Computed values

tetragonal Ba4CdO5 (I4/m)
functional: MACE-MPA-0 (machine-learned potential)
lowest optical phonon at the zone centre (negative if imaginary): -128.3 cm⁻¹

rhombohedral Hf2MnOs3 (R-3m)
functional: PET-OMat-S (machine-learned potential)
volume: 16.3 Å³ per atom

cubic CoFe2Si (Fm-3m)
functional: r²SCAN
magnetic moment: 1.64 μB per atom
observed: saturation moment per atom 1.3 μB (polycrystal, 1.8 K, SQUID saturation magnetization)

orthorhombic Ag2CdSnS2Se2 (Aem2)
functional: WC
remark: doubtful: it includes the strain energy of another functional's geometry
formation energy: -0.23 eV per atom

orthorhombic Ir7Ag (Fmm2)
functional: PET-OMat-S (machine-learned potential)
formation energy: 0.23 eV per atom

Zr3NiO (Cmcm), -1% uniaxial strain along [100]
functional: PET-MAD-S 1.6 (machine-learned potential)
energy relative to the unstrained cell: 0.950 meV/atom
uniaxial stress, positive in tension: -1.869 GPa

monoclinic LiCdBr3 (C2/m)
functional: rev-vdW-DF2
remark: doubtful
hole mass (harmonic mean over directions): 0.982 m_e

tetragonal Ti2Ru8Zn3InGa2 (I4/mmm)
functional: mBEEF
remark: doubtful: it includes the strain energy of another functional's geometry
formation energy: -0.25 eV per atom

AgI3 (R-3m)
functional: HSE06
computed smallest direct gap: 1.130 eV

monoclinic Na2NiSnO4 (P2/m), parallel spin configuration
functional: PBEsol+U
largest spin moment on one atom: 1.679 μB

trigonal B4NP2As (P3m1), under an applied pressure of 5 GPa
functional: r2SCAN0
computed band gap: 1.44 eV

triclinic ordered Zn0.2Cd0.8S0.8Se0.2 (P1)
functional: B1WC
computed band gap: 1.96 eV

rhombohedral Cd2GaBiO6 (R3)
functional: vdW-DF2
volume: 13.7 Å³ per atom

AgC2N3 (Pnma), at 8 GPa
functional: HSE06
volume: 11.9 Å³ per atom
observed: AgC2N3 (Pnma) at ambient pressure: volume 14.53 Å³/atom (diffraction)

monoclinic C4H4O2 (P21)
functional: PBEsol+D3(BJ)
remark: doubtful
hole mass (harmonic mean over directions): 2.973 m_e

orthorhombic Ti4N (Cmce)
functional: MACE-MPA-0 (machine-learned potential)
lowest optical phonon at the zone centre (negative if imaginary): 70.19 cm⁻¹

monoclinic C5FeO5 (C2/c), under an applied pressure of 6 GPa
functional: r2SCAN+D3(BJ)
remark: doubtful
hole mass (harmonic mean over directions): 5.464 m_e

Sc2CoNiZn2 (Pmna)
functional: WC
density of states within about 0.4 eV of the Fermi level: 0.811 states/eV per atom

hexagonal RbPbAs (P63mc)
functional: HSE06
computed smallest direct gap: 0.833 eV
hole mass (harmonic mean over directions): 0.387 m_e

monoclinic FePt3Ni8 (P2/m), (100) in-plane biaxial strain of +1.5%
functional: PBEsol
lattice constant a: 5.065 Å
lattice constant b: 3.660 Å
lattice constant c: 8.048 Å
density: 12.90 g/cm³
mean distance to the nearest neighbour: 2.530 Å
shortest distance from Pt to its first shell of neighbours: 2.529 Å

antifluorite K2ReCl6
functional: PBEsol
remark: not the ground state
largest spin moment on one atom: 2.292 μB
median energy of the optical transitions: 7.952 eV
observed: ordered moment 2.7 μB (for Re, neutron diffraction)

orthorhombic HfVMo2N2 (Amm2)
functional: RPA@r2SCAN
formation energy: -0.63 eV per atom

monoclinic MoW6 (C2/m), under an applied pressure of 6 GPa
functional: SCAN
density of states within about 0.2 eV of the Fermi level: 0.441 states/eV per atom

monoclinic Zr3TaC2 (Pm)
functional: r²SCAN
density of states within about 0.4 eV of the Fermi level: 0.660 states/eV per atom

monoclinic CoNi2Ag3Sn6 (Pm)
functional: HSE06
computed band gap: 0.00 eV

SbNS2Cl6 (Immm), at 6 GPa
functional: DD-RSH-CAM
computed band gap: 2.81 eV

cubic Co7Cu (Fm-3m)
functional: PBEsol
magnetic moment: 1.36 μB per atom

monoclinic ordered Sc3Sn0.5Ge0.5O2 (C2/m)
functional: PBEsol
volume: 13.9 Å³ per atom

triclinic ordered AlP0.5As0.5 (P1)
functional: HSE06
volume: 21.6 Å³ per atom

V2CrMn (Fm-3m)
functional: r²SCAN
elastic constant C44: 75.18 GPa
Poisson's ratio (Hill average): 0.314
longitudinal speed of sound in a polycrystal: 7.298 km/s
transverse speed of sound in a polycrystal: 3.800 km/s
elastic Debye temperature: 554.8 K

rhombohedral PbMgSe2 (R-3m), 50% unlike-species pairs, P-1 ordering
functional: PBEsol
formation energy: -0.86 eV per atom

triclinic MgGaScSe2STe (P1)
functional: r²SCAN
electron effective mass: 0.63 electron masses